Within G0W0 from HSE06, KBaB5O9 (P21/c) (on the r2SCAN structure) is found to have a calculated direct band gap of 8.71 eV. Within HSEsol, monoclinic K₃Ta₂AsSe₁₁ (Cc, monoclinic) is found to have a calculated direct band gap of 2.02 eV. Within LAK, monoclinic Li₂ZnSnSe₄ (Pc, monoclinic) is found to have a calculated direct band gap of 2.20 eV. As measured, it has a band gap of 1.87 eV (monoclinic). monoclinic Na₂ZnGe₂S₆ (Cc, monoclinic) (geometry optimized with r2SCAN) was studied in GLLB-SC, where its calculated direct band gap equals 4.10 eV. Experimentally, it has a band gap of 3.25 eV. orthorhombic RbCuZrS₃ (Cmcm, orthorhombic) (geometry optimized with r2SCAN) was studied in HSE06 with spin-orbit coupling, where its calculated direct band gap equals 1.50 eV. Experimentally, it has a band gap of 1.44 eV (diffuse reflectance). Within r²SCANh, orthorhombic ZnAs is found to have a calculated direct band gap of 1.50 eV. tetragonal Cs₅P₅Se₁₂ (P-4, tetragonal) (geometry: r2SCAN-rVV10) was studied in PBE0, where its calculated direct band gap equals 3.08 eV. Measurements on it find an optical gap of 2.17 eV (approximate absorption edge). Within G0W0 from r²SCAN, spinel Sn₃N₄ (geometry optimized with r2SCAN) is found to have a calculated direct band gap of 1.63 eV. As measured, Sn3N4 (Fd-3m) has a band gap of 1.6 eV (powder, soft X-ray absorption and emission spectroscopy). tremolite Ca₂Mg₅Si₈O₂₂(OH)₂ was studied in HSEsol, where its calculated direct band gap equals 6.88 eV. Within PBE0, Sm-211 (BaSm₂CuO₅) (remark: 4f levels left out) is found to have a calculated direct band gap of 4.53 eV. Within HSE06 hybrid DFT, Ca10Ge16B6O51 (Pba2) (on the r2SCAN structure) is found to have a calculated direct band gap of 5.01 eV. Within HSE06+D3, Eu2O2(SO4) (C2/c) is found to have a calculated direct band gap of 3.10 eV. monoclinic MoF₅ (C2/m, monoclinic) was studied in PBE0 (remark: it relaxed far from the starting structure), where its calculated direct band gap equals 3.38 eV. spinel ZnCr₂Se₄ was studied in r²SCAN+D3 (remark: D3 may have made this false), where its calculated direct band gap equals 0.71 eV. In experiments on it, the band gap is 1.3 eV (295 K, optical). Within DD-RSH-CAM with spin-orbit coupling, chalcopyrite CuInS₂ (I-42d, tetragonal) (geometry optimized with r2SCAN) is found to have a calculated direct band gap of 1.63 eV. In experiments on it, the band gap is 1.55 eV (chalcopyrite). Within r²SCAN0, KGaSnSe4 (I222) is found to have a calculated direct band gap of 3.76 eV. Experimentally, KGaSnSe4 (γ, cubic, Pa-3) has a band gap of 2.1 eV. Within r²SCAN0, orthorhombic CuGeO₃ (Pmma, orthorhombic) is found to have a calculated direct band gap of 5.33 eV. Experiment gives CuGeO3 (dehydrated dioptase type, R-3) a band gap of 3.47 eV (powder, 300 K, UV-VIS reflectance). Within QSGW, PbCl2-type SnCl₂ (geometry: r2SCAN-rVV10) is found to have a calculated direct band gap of 5.73 eV. Experimentally, it has a band gap of 3.9 eV. Within HSE06 hybrid DFT, monoclinic TiS₃ (P2₁/m, monoclinic) is found to have a calculated direct band gap of 1.05 eV. In the lab, it shows an optical gap of 1.0 eV (rounded literature value). Within rVV10, NaCeP2Se6 (P21/c) is found to have a calculated direct band gap of 0.41 eV. Within r²SCANh, perite (PbBiO₂Cl) (geometry optimized with r2SCAN) is found to have a calculated direct band gap of 3.18 eV. Experiment gives it an optical gap of 2.45 eV (at an unstated temperature, by diffuse reflectance, on a powder). Within evGW0, vacancy-ordered double perovskite Cs₂SnBr₆ (geometry: r2SCAN-rVV10) is found to have a calculated direct band gap of 3.87 eV. Within LC-ωPBE, monoclinic CsBa₂SnS₄Cl (P2₁/c, monoclinic) (geometry: r2SCAN-rVV10) is found to have a calculated direct band gap of 8.86 eV. monoclinic WO₃ (P2₁/c, monoclinic) (geometry optimized with r2SCAN) was studied in CAM-B3LYP, where its calculated direct band gap equals 5.93 eV. When it is measured, the smallest direct gap is 3.5 eV (direct optical gap, photoelectrochemical).